First-principles data

Compound	Space group	Functional	Result	observed
Li7O16W5	P1	r2SCAN+U+rVV10	mass density 7.05 g cm⁻³; ΔE vs. competing phases 53 meV/atom	-
Li2AgBi	F-43m	r2SCAN+rVV10	compression modulus 47 GPa	-
defect chalcopyrite mercury thiogallate	I-4	r2SCAN+rVV10	compression modulus 46 GPa	bulk modulus 48.1 GPa (defect chalcopyrite, powder, high-pressure experiment)
CdO3V	Pnma	r2SCAN+U	mass density 5.22 g cm⁻³; ΔE vs. competing phases -13 meV/atom	-